Calculated properties

formula	space group	case	functional	remark	result	measured
Ni2In3	P-3m1	+1.5% biaxial strain in the (11-20) plane, other dimensions held	DFT-LDA	-	theoretical band gap 0.00 eV	-
ordered Si₁.₅Ge₁.₅N₄	Pm	(001) plane strained biaxially by -1.5%	GGA-PBEsol	-	volume 11.2 Å³/atom	-
WSTe	R3m	-	DFT-LDA	-	hole mass (harmonic mean over directions) 0.828 m_e	-
violarite (FeNi₂S₄)	-	(110) plane strained biaxially by -1%	GGA-PBEsol	-	theoretical band gap 0.00 eV	-
InSe	-	sheet, +1% biaxial strain in its plane	CHGNet 0.3.0 (machine-learned potential)	without LO-TO splitting	highest zone-center phonon 158 cm-1	-
In6As5N	P31m	-	GGA-PBEsol	-	volume 25.6 Å³/atom	-
InAl5N2As4	Pmm2	-	SCAN	doubtful: it includes the strain energy of another functional's geometry	formation energy -0.52 eV/atom	-
cubic spinel Zn₂GeO₄	-	-	GGA-PBE	-	volume 10.8 Å³/atom	Zn2GeO4 (R-3): volume 13.41 Å³/atom (diffraction)
Na₂O	Pn-3m	-	r²SCAN	doubtful	hole mass (harmonic mean over directions) 1.111 m_e	-
CdMnSeTe	Cm	-0.75% [100] uniaxial strain	GGA-PBEsol	-	lattice constant a 7.342 Å; lattice constant b 4.362 Å; lattice constant c 7.522 Å; density 5.440 g/cm³; mean distance to the nearest neighbour 2.554 Å; shortest distance from Cd to its first shell of neighbours 2.638 Å	-
Ru4N	Pm-3m	on the lattice of Fe4N	GGA-PBEsol	-	lowest optical phonon at the zone centre (negative if imaginary) -160.8 cm⁻¹	-
CuAu-ordered In₀.₅Ga₀.₅P	P-4m2	-	PET-OMat-S (machine-learned potential)	-	bulk modulus 67 GPa	-
Mg₂SnSe₆Te	-	sheet	PBE+D3(BJ)	-	electron affinity 4.57 eV	-
Na₃SbS₃	R3c	under an applied pressure of 6 GPa	GGA-PBEsol	-	theoretical band gap 2.13 eV	-
Cs₂S₃	Cmc2₁	-	HSEsol	-	theoretical smallest direct gap 2.448 eV	-
SrPbPI	Pmm2	-	PET-OMAD-S+D3(BJ) (machine-learned potential)	-	formation energy -0.64 eV/atom	-
CdHg₂Te₃	C2	-	GGA-PBE	-	shortest distance from Te to its first shell of neighbours 2.716 Å; longest distance from Te to its first shell of neighbours 2.954 Å	-
SnWO₅	Pm	(010) plane strained biaxially by +1.5%	GGA-PBE	-	energy relative to the unstrained cell 4.815 meV/atom; mean in-plane stress, positive in tension 3.740 GPa	-
BeSc₂P₂Te	P-6m2	-	PET-OMat-S (machine-learned potential)	without LO-TO splitting	highest zone-center phonon 893 cm-1	-
CsCl-type HfCo	-	-	SCAN	not the ground state	volume 15.5 Å³/atom	volume 15.84 Å³/atom (diffraction)
La₂NiGaSb₄	P-4m2	-	GGA-PBE	-	theoretical band gap 0.00 eV	-
VW₂NbS₈	Pmm2	-1% [100] uniaxial strain	PBE+D3(BJ)	-	density of states within about 0.4 eV of the Fermi level 0.312 states/eV per atom; spin polarisation near the Fermi level -12.82 %; energy relative to the unstrained cell 1.217 meV/atom; uniaxial stress, positive in tension -2.068 GPa	-
PrBiSe₂Cl₂	P4mm	-	LDA (VWN)	-	magnetic moment 0.33 μB/atom	-
Al₃NPSb	P3m1	-	LAK	-	volume 19.8 Å³/atom	-